{"compound": "E-phase NiTiSi", "method": "PBE", "length of lattice vector a [Å]": 6.159, "unit-cell edge length b [Å]": 3.663, "lattice parameter c [Å]": 7.030, "mass density [g/cm3]": 5.638, "average nearest-neighbor distance [Å]": 2.401, "min. internuclear distance [Å]": 2.308, "expt.": "a = 6.139 Å (powder, Guinier X-ray diffraction, on the paper's own axes)"}
{"compound": "perovskite CdCsF3", "method": "PBE", "length of lattice vector a [Å]": 4.559, "expt.": "a = 4.467 Å (cubic perovskite, 300 K, synchrotron powder x-ray diffraction)"}
{"compound": "Nb3ZrC2N2", "space_group": "P3m1, no. 156", "method": "PBEsol", "length of lattice vector a [Å]": 3.065, "lattice parameter c [Å]": 10.84, "mass density [g/cm3]": 7.945, "average nearest-neighbor distance [Å]": 2.210, "min. internuclear distance [Å]": 2.176}
{"compound": "Sr2ZrRuO6", "space_group": "I4/m", "method": "PBEsol", "length of lattice vector a [Å]": 5.634, "lattice parameter c [Å]": 8.078, "mass density [g/cm3]": 6.003, "average nearest-neighbor distance [Å]": 2.111, "mean separation ⟨d⟩ between strontium and its 12 closest neighbors [Å]": 2.837}
{"compound": "MgW", "space_group": "Cmmm", "system": "Cd substituting for Mg, under -1% of biaxial strain in the (010) plane, 1 in 18", "method": "PBEsol", "length of lattice vector a [Å]": 3.321, "unit-cell edge length b [Å]": 4.259, "lattice parameter c [Å]": 4.651, "average distance from the dopant site to its 14 nearest neighbors [Å]": 2.971, "change in average atomic volume [%]": 0.077}
{"compound": "Mo2Nb3TiC3", "space_group": "P3m1, no. 156", "system": "titanium-site tantalum, 1 in 4", "method": "PBE", "length of lattice vector a [Å]": 3.099, "lattice parameter c [Å]": 14.55, "average distance from the dopant site to its 3 nearest neighbors [Å]": 2.164, "change in average atomic volume [%]": 0.314}
{"compound": "CdCl2", "system": "isolated sheet", "method": "r²SCAN", "length of lattice vector a [Å]": 3.849, "out-of-plane distance between the outermost atoms [Å]": 2.889}
{"compound": "Zn2SrSb2", "space_group": "P-3m1, no. 164", "method": "r²SCAN", "length of lattice vector a [Å]": 4.509, "lattice parameter c [Å]": 7.731, "expt.": "a = 4.503, c = 7.721 Å (polycrystal)"}
{"compound": "B2 GaIr", "method": "PBEsol", "length of lattice vector a [Å]": 3.022, "expt.": "a = 3.004 Å (diffraction)"}
{"compound": "CdHgTe2", "space_group": "Cm", "method": "PBEsol", "length of lattice vector a [Å]": 15.25, "unit-cell edge length b [Å]": 4.600, "lattice parameter c [Å]": 13.00}
{"compound": "Zn5S3Se2", "space_group": "I-4m2, no. 119", "system": "zinc-site bismuth (next to 4 S), 1 in 25", "method": "r²SCAN", "length of lattice vector a [Å]": 3.948, "lattice parameter c [Å]": 27.30, "average distance from the dopant site to its 4 nearest neighbors [Å]": 2.760, "change in average atomic volume [%]": 2.342}
{"compound": "Si6C5Ge", "space_group": "P1", "method": "PBEsol", "length of lattice vector a [Å]": 3.126, "unit-cell edge length b [Å]": 6.487, "lattice parameter c [Å]": 7.252}
{"compound": "SnSi2Ge3", "space_group": "Pmn21, no. 31", "system": "silicon-site aluminum (site 1 of 2), 1 in 8", "method": "r²SCAN", "length of lattice vector a [Å]": 4.056, "unit-cell edge length b [Å]": 12.18, "lattice parameter c [Å]": 5.761, "average distance from the dopant site to its 4 nearest neighbors [Å]": 2.462, "change in average atomic volume [%]": 0.874}
{"compound": "LaCuOSe", "space_group": "P4/nmm", "system": "Zr substituting for La, 1 in 8", "method": "PBEsol", "length of lattice vector a [Å]": 3.985, "lattice parameter c [Å]": 8.627, "average distance from the dopant site to its 4 nearest neighbors [Å]": 2.063, "change in average atomic volume [%]": -1.727}
{"compound": "rutile IrO2", "method": "PBE", "length of lattice vector a [Å]": 4.540, "lattice parameter c [Å]": 3.190, "expt.": "a = 4.49, c = 3.14 Å (rutile)"}
{"compound": "VSiC2", "space_group": "P3m1, no. 156", "system": "silicon-site indium (site 2 of 2), 1 in 8", "method": "r²SCAN", "length of lattice vector a [Å]": 3.163, "lattice parameter c [Å]": 10.35, "average distance from the dopant site to its 4 nearest neighbors [Å]": 2.146, "change in average atomic volume [%]": 2.940}
{"compound": "AuRb", "space_group": "Pm-3m, no. 221", "method": "r²SCAN", "length of lattice vector a [Å]": 4.099, "expt.": "a = 4.093 Å (CsCl type)"}
{"compound": "Al4GaPAs4", "space_group": "R3m, no. 160", "method": "PBE", "length of lattice vector a [Å]": 4.021, "lattice parameter c [Å]": 49.23}
{"compound": "Si3C", "space_group": "P-4m2, no. 115", "system": "under +1.2% of biaxial strain in the (001) plane", "method": "PBEsol", "length of lattice vector a [Å]": 3.454, "lattice parameter c [Å]": 4.966}
{"compound": "CoK3F6", "space_group": "Fm-3m, no. 225", "method": "PBEsol", "length of lattice vector a [Å]": 8.726, "mass density [g/cm3]": 2.901, "average nearest-neighbor distance [Å]": 2.203, "mean separation ⟨d⟩ between potassium and its 6 closest neighbors [Å]": 2.882, "expt.": "a = 8.55 Å (cubic), density = 3.11 g/cm³ (cubic)"}
{"compound": "GaIn2P3", "space_group": "P3m1, no. 156", "method": "r²SCAN", "length of lattice vector a [Å]": 4.069, "lattice parameter c [Å]": 20.02}
{"compound": "AlInAsSb", "space_group": "P3m1, no. 156", "system": "aluminum-site germanium (site 3 of 3), 1 in 9", "method": "r²SCAN", "length of lattice vector a [Å]": 4.346, "lattice parameter c [Å]": 21.30, "average distance from the dopant site to its 4 nearest neighbors [Å]": 2.653, "change in average atomic volume [%]": 0.458}
{"compound": "Ga2InScSe6", "space_group": "P-3m1, no. 164", "method": "PBE", "length of lattice vector a [Å]": 3.988, "lattice parameter c [Å]": 18.62}
{"compound": "Zn4MgSSe4", "space_group": "R3m, no. 160", "system": "zinc-site boron (site 2 of 4), 1 in 12", "method": "PBEsol", "length of lattice vector a [Å]": 3.969, "lattice parameter c [Å]": 48.38, "average distance from the dopant site to its 4 nearest neighbors [Å]": 2.022, "change in average atomic volume [%]": -1.769}
{"compound": "δ-TiH2", "space_group": "Fm-3m, no. 225", "system": "titanium-site iron, 1 in 8", "method": "r²SCAN", "length of lattice vector a [Å]": 4.385, "average distance from the dopant site to its 8 nearest neighbors [Å]": 1.865, "change in average atomic volume [%]": -1.682}
{"compound": "zinc-blende CdSe", "space_group": "F-43m", "system": "Mn substituting for Cd, 12.5% Mn", "method": "PBEsol", "length of lattice vector a [Å]": 6.053, "average distance from the dopant site to its 4 nearest neighbors [Å]": 2.520, "change in average atomic volume [%]": -2.020}
{"compound": "AlB2-type VB2", "system": "vanadium-site iron, 1 in 8", "method": "PBE", "length of lattice vector a [Å]": 2.999, "lattice parameter c [Å]": 3.031, "average distance from the dopant site to its 12 nearest neighbors [Å]": 2.298, "change in average atomic volume [%]": -0.219}
{"compound": "SnCuAg2", "space_group": "P21/m, no. 11", "system": "under -1.2% of biaxial strain in the (001) plane (on the ordered crystal's own axes)", "method": "PBE", "length of lattice vector a [Å]": 4.907, "unit-cell edge length b [Å]": 4.604, "lattice parameter c [Å]": 6.312}
{"compound": "RuWO5", "space_group": "Amm2", "system": "N substituting for O (next to 2 W), 20% N", "method": "PBEsol", "length of lattice vector a [Å]": 3.741, "unit-cell edge length b [Å]": 3.857, "lattice parameter c [Å]": 12.49, "average distance from the dopant site to its 2 nearest neighbors [Å]": 1.886, "change in average atomic volume [%]": 0.425}
{"compound": "HgCd3S4", "space_group": "Cm, no. 8", "method": "r²SCAN", "length of lattice vector a [Å]": 15.39, "unit-cell edge length b [Å]": 4.178, "lattice parameter c [Å]": 7.226, "mass density [g/cm3]": 5.391, "average nearest-neighbor distance [Å]": 2.549, "mean separation ⟨d⟩ between mercury and its 4 closest neighbors [Å]": 2.569}
{"compound": "ZnBeSTe", "space_group": "Cm, no. 8", "method": "PBEsol", "length of lattice vector a [Å]": 12.60, "unit-cell edge length b [Å]": 3.870, "lattice parameter c [Å]": 6.769, "mass density [g/cm3]": 4.782, "average nearest-neighbor distance [Å]": 2.253, "conventional unit-cell parameter β [degrees]": 99.94}
{"compound": "chalcopyrite ZnSiAs2", "space_group": "I-42d", "system": "Al substituting for Si, 1 in 8", "method": "r²SCAN", "length of lattice vector a [Å]": 5.591, "lattice parameter c [Å]": 11.05, "average distance from the dopant site to its 4 nearest neighbors [Å]": 2.434, "change in average atomic volume [%]": 0.584}